Simulation summary

Formula; Space group; Case; Method; Remark; Result; experiment
YInSe3; R3m; -; HSE06 hybrid DFT; -; calculated band-gap energy 1.51 eV; -
AgGa5Se8; P-42m; -; r2SCAN meta-GGA; -; ε_elec from r2SCAN 7.16; -
Cs8Hg7RhH8F48; Cm; -; r2SCAN meta-GGA; -; "ρ 4.91 g/cc; E_hull (compound itself excluded from the hull) 9 meV/atom; E_coh 2.80 eV/atom; total density of states (TDOS) at E_F 0.24 per eV per atom"; -
(100) B1 rubidium iodide surface; -; -; r2SCAN meta-GGA; -; surface formation energy 0.10 J/m2; -
Th2Zn17; R-3m; -; r2SCAN meta-GGA; -; mean atomic volume 15.9 Å³ per atom; volume = 16.35 Å³/atom (diffraction)
Lu2Sn2O7; Fd-3m; (211) surface; r2SCAN meta-GGA; may be polar; surface formation energy 1.92 J/m2; -
Ba3AuIn; Fmmm; -; r2SCAN meta-GGA; -; "ρ 6.28 g/cc; E_hull (compound itself excluded from the hull) 7 meV/atom; E_coh 2.96 eV/atom; total density of states (TDOS) at E_F 0.72 per eV per atom"; -
LuOs3B2; P6/mmm; -; DFT (PBEsol); -; compression modulus 282 GPa; -
(0001) CaMg3Al8 surface; P3m1; -; r2SCAN meta-GGA; -; ΔE_ads of undissociated H2O at the r²SCAN level -0.78 eV; -
Sr4Fe3O10; I4/mmm; -; HSE06 hybrid DFT; -; calculated band-gap energy 0.00 eV; -
orthorhombic silver indium sulfide; -; N at an interstitial site (N_i); the study of a defect (r²SCAN, against HSE06's band edges); -; "mid-gap defect formation energy in the most favourable chemical-potential limit 3.51 eV; interstitial E_f at E_F = E_g/2 (elemental chemical potential) 2.48 eV"; -
Ta11Al4; P2/m; -; r2SCAN meta-GGA; -; mean atomic volume 17.3 Å³ per atom; -
PrNi2Si2; I4/mmm; -; r²SCAN, from the Fermi surface; -; mean free-carrier plasma frequency ω_pl 4.83 eV; -
Sb2AsS2; C2/m; -; a fit to the RPA's screening (on r²SCAN's bands); -; range-separation parameter 1.23 Å⁻¹; -
Er5NiS4; I4/m; -; r2SCAN meta-GGA; -; "elastic shear modulus 52 GPa; Young's modulus E 131 GPa"; -
Lu3Al5O12; Ia-3d; -; HSE06 hybrid DFT; -; "calculated E_g (direct) 6.66 eV; calculated E_g^SOC 6.62 eV"; optical gap = 7.5 eV (garnet, Ce3+-activated phosphor host), band gap = 7.0 eV (garnet)
(SF6)7(AsF6); Im-3m; -; rev-vdW-DF2; -; mean atomic volume 14.7 Å³ per atom; -
Nb7P4; C2/m; -; r2SCAN meta-GGA; -; formation energy from the elements -0.97 eV/atom; -
(102) Th5Si4 surface; P4_12_12; -; r2SCAN meta-GGA; -; work function φ 3.41 eV; -
ScIn2Se4; R-3m; -; optB86b-vdW; -; exfoliation energy normalised by in-plane area 23.0 meV/Å^2; -
Y3Cu2Ga9; Immm; -; r2SCAN meta-GGA; -; calculated band-gap energy 0.00 eV; -
(10-1) Zr2NiP surface; P2_1/m; -; RPBE; -; "oxygen adsorption energy calculated with the RPBE functional -1.57 eV; nitrogen adsorption energy calculated with the RPBE functional -1.26 eV; RPBE adsorption energy difference E_ads(N) − E_ads(O) 0.312 eV"; -
Ta5Ni4P4; I4/m; -; r2SCAN meta-GGA; -; "ρ 12.25 g/cc; E_hull (compound itself excluded from the hull) -49 meV/atom; E_coh 6.38 eV/atom; total density of states (TDOS) at E_F 0.35 per eV per atom"; -
CuBC4N4 (copper(I) tetracyanoborate); P-43m; H at an interstitial site (H_i); the study of a defect (r²SCAN, against HSE06's band edges); -; mid-gap defect formation energy in the most favourable chemical-potential limit 1.61 eV; -
MnAsSe4; C2/m; -; r²SCAN+rVV10; -; mean atomic volume 22.3 Å³ per atom; -
YCo3Ni2; P6/mmm; (30-31) surface; r2SCAN meta-GGA; -; work function φ 3.90 eV; -
Mg5CdS6; P31m; -; r²SCAN+rVV10; -; "ρ 2.58 g/cc; E_hull (compound itself excluded from the hull) 42 meV/atom; E_coh 3.91 eV/atom"; -
MgZr6N; P-1; (12-1) surface; r2SCAN meta-GGA; -; ΔE_ads of undissociated H2O at the r²SCAN level -0.94 eV; -
Ag2AlBSe4; I-4; -; r²SCAN+rVV10; -; "elastic shear modulus 11 GPa; Young's modulus E 32 GPa"; -
TlHgSe; C2/m; -; r2SCAN meta-GGA; -; net magnetization 0.00 μ_B/atom; -
CuAlSeS; I2_12_12_1; -; r²SCANh; -; "calculated E_g (direct) 2.57 eV; calculated E_g^SOC 2.56 eV; ρ 4.20 g/cc; E_hull (compound itself excluded from the hull) 9 meV/atom"; -
CaIn2O4; Pnma; -; a calculation of effective masses (r²SCAN on HSE06's structure, without spin-orbit coupling); -; absolute VBM offset between spin channels 0.00 eV; -